Calculated properties

B2 NiSi [Pm-3m]
functional: PBE
volume: 11 Å3/atom
measured: NiSi (Pnma): volume = 12.15 Å³/atom (diffraction)

In3GaN4 [P3m1, trigonal], +0.8% uniaxial deformation along [0001]
functional: PBE
volume: 15 Å3/atom

BaSrZr2O6 [P4/mmm]
functional: PBEsol
volume: 14 Å3/atom

RuAl2Co [Fm-3m, cubic], under 5 GPa pressure
functional: PET-OMat-S (machine-learned potential)
volume: 12 Å3/atom

YInGa2N4 [Pmmm, orthorhombic], under 10 GPa pressure
functional: PBEsol
volume: 11 Å3/atom

CuTaS3 [Pnma, orthorhombic], +1.2% equibiaxial strain in (001)
functional: PBEsol
volume: 19 Å3/atom
measured: unstrained CuTaS3 (Pnma): volume = 19.80 Å³/atom (diffraction)

La4Zr3O12 [R-3, rhombohedral], -0.5% equibiaxial strain in (0001)
functional: PBEsol
volume: 13 Å3/atom

TiO2 [Fd-3m, cubic], -0.8% uniaxial deformation along [001]
functional: PBE
volume: 25 Å3/atom
measured: unstrained TiO2 (P42/mnm): volume = 10.41 Å³/atom (diffraction)

21R-SiC
functional: non-SCC DFTB (tight binding)
volume: 11 Å3/atom
measured: SiC (P3m1): volume = 10.34 Å³/atom (diffraction)

Fe2AlB2 [Cmmm, orthorhombic], -0.8% equibiaxial strain in (001)
functional: MACE-MPA-0 (machine-learned potential)
volume: 9 Å3/atom
measured: unstrained Fe2AlB2 (Cmmm): volume = 9.28 Å³/atom (diffraction)

Ru3Ir [Imm2, orthorhombic]
functional: PBE
volume: 14 Å3/atom

In2NBr [R3m, rhombohedral], under 1 GPa pressure
functional: MACE-MPA-0 (machine-learned potential)
volume: 24 Å3/atom